Calculated properties

Crystal; Symmetry; System; measured; Method; Remark; Result
NiP2Si; P-4m2; -; -; MACE-MPA-0 (machine-learned potential); without LO-TO splitting; highest-frequency Γ mode without LO–TO splitting 344 cm⁻¹
Ba2Sr2SiGe; P-4m2; -; -; HSE12s; -; calculated band gap 0.45 eV
Fe4Ga3Zn; R-3m; -; -; GGA-PBEsol; -; volume 11.7 A^3/atom
Au3Cr; Pm-3m; spins parallel; -; DFT-LDA; -; net spin moment 1.10 μB per atom
CoCs5O2S; P4/mmm; -; -; MS1; -; net spin moment 0.22 μB per atom
HgTi2Zr2; Cmmm; -; -; optB88-vdW; -; N(E) within ~0.2 eV of EF 1.214 states/eV per atom
C12H10N2Te2; P1; -; -; r²SCAN+D3(BJ); doubtful: the cell isn't fully relaxed; calculated band gap 1.80 eV
Ca4P2BrI; R-3m; -; -; GGA-PBEsol; -; θD^el 293.4 K
AgF3K2; P-3m1; -; -; WC; -; conduction-band effective mass 0.69 m0
Co4GaU; F-43m; -; -; HISS; -; N(E) within ~0.2 eV of EF 0.469 states/eV per atom
Ba3N2NiO; P4/mmm; -; -; DFT-LDA; doubtful: it includes the strain energy of another functional's geometry; enthalpy of formation -1.43 eV per atom
Hf2SnS5Te; P3m1; -; -; HSE12s; -; calculated band gap 0.00 eV
ordered GeSe0.5Te0.5; P4/mmm; -; -; r²SCAN; -; volume 24.5 A^3/atom
BaZrSe3; I4/mcm; -; -; PET-MAD-S 1.6 (machine-learned potential); -; volume 28.5 A^3/atom
AlCuSSe; I212121; +3% biaxial strain in the (010) plane, other dimensions held; -; GGA-PBEsol; -; calculated band gap 1.01 eV
TeO2 (tellurium(IV) oxide); P42/mbc; -; TeO2 (P41212): volume 14.70 Å³/atom (diffraction); rev-vdW-DF2; -; volume 15.9 A^3/atom
BNi4Si; P4/mmm; -; -; HSE; -; N(E) within ~0.2 eV of EF 0.155 states/eV per atom
AlAsBiP; Cm; -; -; M06; -; calculated band gap 1.03 eV
Fe3Re5; Cmmm; -; -; GGA-PBEsol; -; enthalpy of formation 0.05 eV per atom
Mn3Pt4Cu; P4/mmm; -; -; GGA-PBEsol; not the ground state; net spin moment 1.54 μB per atom
Cr2U; Fd-3m; -; -; DFT-LDA; doubtful: the cell is unstable against strain in DFT; "second-order elastic constant C11 218.8 GPa; second-order elastic constant C12 210.9 GPa; second-order elastic constant C44 -39.82 GPa"
Ag3P11; Cm; -; -; GGA-PBEsol; -; hole eff. mass (directional harmonic avg.) 0.321 m0
AsCaMgPSr; Cmc21; +3.6% biaxial strain in the (100) plane, other dimensions held; -; r²SCAN; -; "hole eff. mass (directional harmonic avg.) 0.494 m0; energy relative to the unstrained structure 20.16 meV/atom; mean in-plane normal stress in the tension-positive convention 3.301 GPa"
CCl4 (carbon tet); C2/c; at 8 GPa; -; HSE06+D3; -; calculated band gap 5.55 eV
CaPPd; P63/mmc; -; -; TM; -; volume 19.5 A^3/atom
S2Se4W3; P3m1; +1% uniaxial strain along [11-20]; -; rev-vdW-DF2; -; calculated band gap 0.66 eV
CoSe2Ta; P21/c; at 6 GPa; -; rev-vdW-DF2; -; volume 17.5 A^3/atom
VS (vanadium(II) sulfide); Fm-3m; -; -; vdW-DF-cx; "not the ground state; doubtful: it includes the strain energy of another functional's geometry"; energy relative to the Pnma phase 476.4 meV/atom
CGe3Sn2; P3m1; -; -; HSE; -; calculated band gap 0.00 eV
NiPdSi2; P21/m; at 6 GPa; -; vdW-DF2; -; N(E) within ~0.2 eV of EF 0.353 states/eV per atom
AgBC4N4 (silver tetracyanoborate); P-43m; -1.6% uniaxial strain along [001]; unstrained AgBC4N4 (cubic, P-43m): density 1.964 g/cm³ (X-ray density); HSE; -; "density 1.915 g/cm3; mean NN distance 1.306 angstrom; distance from carbon to the closest atom in its first coordination shell 1.151 angstrom; maximum distance from C to its first-shell neighbors 1.151 angstrom; average transverse strain 0.741 %"
tetragonal caesium lead bromide; -; -2% uniaxial strain along [001]; -; r²SCAN; -; calculated band gap 2.24 eV